Calculated properties

α-quartz silica (0001) surface, 5.5 Å slab by HSE06@PBE → calculated E_g^dir 5.441 eV; vs observed: bulk SiO2 (P42/mnm): optical gap = 8.75 eV (single crystal, 290 K, optical absorption threshold)
Cd2SnO4 in Pbam by HSE06@PBE → calculated E_g^dir 1.859 eV
aluminum arsenide, slab model of the (10-10) surface, slab thickness of about 14 Å by GLLB-SC → calculated E_g^dir 2.846 eV
InAlO3 (11-20) surface in R3m, 6.6 Å slab by PBE → calculated E_g^dir 1.568 eV
B3P2N in Cmcm by HSE06 → calculated E_g^dir 0.474 eV
WMoS2Se2 in Cm, free-standing 2D crystal, number of layers: 2 by r2SCAN+D3(BJ) → calculated E_g^dir 1.419 eV; vs observed: WMoS2Se2 (alloy, P63/mmc): optical gap = 1.74 eV (nanostructure, UV-Vis absorbance)
CdZn3O4 in P3m1, (11-20) surface, 6.7 Å film by PBE → calculated E_g^dir 1.113 eV; vs observed: CdZn3O4 (alloy, P63mc): band gap = 2.46 eV (film, near-band-edge luminescence)
baddeleyite (zirconia), (010) slab, 10.4 Å slab by PBE → calculated E_g^dir 1.962 eV; vs observed: bulk ZrO2 (monoclinic, P21/c): smallest direct gap = 5.3 eV (electron energy loss spectroscopy)
PbSbO2Br (100) surface in I4mm, 5.9 Å slab by HSE06@PBE → calculated E_g^dir 2.200 eV; vs observed: bulk PbSbO2Br (alloy, I4/mmm): band gap = 2.67 eV (UV/Vis diffuse reflectance)
InScNP (11-20) surface in R3m, 7.5 Å slab by HSE06 → calculated E_g^dir 2.024 eV
In2Al2N3As in Cm, (010) surface, 8.8 Å film by LDA → calculated E_g^dir 0.629 eV
Sn4S7Se in Pm, sheet, 2 layers by HSE06 → calculated E_g^dir 2.039 eV
SiHfO4 in P4/nbm by HSE06@PBE → calculated E_g^dir 6.143 eV
SnGeSe2 in P21/m by rev-vdW-DF2 → calculated E_g^dir 0.768 eV
LaSO (110) surface in Cmce, 10.7 Å slab by LDA → calculated E_g^dir 1.824 eV
germanium diselenide in Fdd2 by PBEsol → calculated E_g^dir 1.492 eV; vs observed: GeSe2 (P21/c): band gap = 2.5 eV (crystalline)
BaTlSiH (11-20) surface in P3m1, 11.3 Å slab by PBEsol → calculated E_g^dir 0.708 eV
PdSeS (010) surface in Pca21, 11.4 Å slab by HSE06 (remark: doubtful: the step to a band edge, which was taken from another method's bands, may not hold here) → calculated E_g^dir 0.328 eV; vs observed: bulk PdSeS (alloy, Pbca): band gap = 0.65 eV
Bi2O2Se in I4/mmm, (101) surface, 3.7 Å film by HSE06@PBE → calculated E_g^dir 2.832 eV
PbSnO2 (11-20) surface in R3m, 3.8 Å slab by HSE06@PBE → calculated E_g^dir 3.033 eV
zirconium germanate (100) surface in I-4m2, 3.9 Å slab by PBE → calculated E_g^dir 3.260 eV
γ-GaSe in R3m, sheet, 3 layers by LDA+SOC → calculated E_g^dir 1.182 eV; vs observed: GaSe (R3m): band gap = 2.3 eV (film, doped, 3 layers, 77 K, Scanning tunnelling spectroscopy)
indium(I) iodide (001) surface in Cmcm, 11.7 Å slab by r²SCAN → calculated E_g^dir 2.056 eV
NaLaO2, (110) film, about 8 Å thick by HSE06@PBE → calculated E_g^dir 3.016 eV